O41Te20 in P1 was studied in r2SCAN, where its G equals 25 GPa and its modulus of elasticity equals 57 GPa. Within r2SCAN, the (101) facet of calcium neodymium osmium silicide (CaNd2Os3Si9) in I4mm is found to have a γ_surf of 1.43 J m-2. The (001) surface of Mg4Mo3O12 in Pnma was studied in r2SCAN+U, where its H adsorption energy at an anion site equals -0.42 eV. Within HSE06+D3, AlOBr (aluminum oxybromide) in Pca2_1 is found to have a net magnetization of 0.00 μB per atom. WSeS (tungsten sulfoselenide) in P-3m1 was studied in HSE06, where its calculated smallest direct gap equals 2.11 eV and its calculated electronic band gap E_g with SOC included equals 1.33 eV. As measured, WSeS (P3m1) has an optical gap of 1.84 eV (film, 1 layer, photoluminescence band centre). As measured, WSeS (alloy, P63/mmc) has an optical gap of 1.77 eV (1 layer, micro-photoluminescence peak). Within r2SCAN, the (101) facet of rhodium iridium phosphide (RhIrP) in Pnma is found to have a work function φ of 5.12 eV. Within HSE06, Cd8Hg3MoSe4Te8 in Cm is found to have a calculated bandgap energy of 0.34 eV. calcium hafnium oxide (CaHf3O7) in R-3m was studied in r2SCAN, where its bulk modulus B equals 162 GPa. Within r2SCAN, the (001) facet of PdPt2Cu intermetallic in Cmmm is found to have a work function φ of 5.13 eV. Ru3Zn intermetallic in P2_1/m was studied in r2SCAN, where its heat of formation equals 0.01 eV/atom. Within r2SCAN, the (101) facet of thallium magnesium iodide (TlMgI3) in Pnma is found to have a γ_surf of 0.16 J m-2. Within r2SCAN, ScPt2In in P63/mmc is found to have a ρ of 12.22 g/cm³, an energy above the convex hull of competing phases of 30 meV per atom, a cohesive energy E_c of 5.44 eV/atom and a DOS at E_F of 0.57 per eV per atom.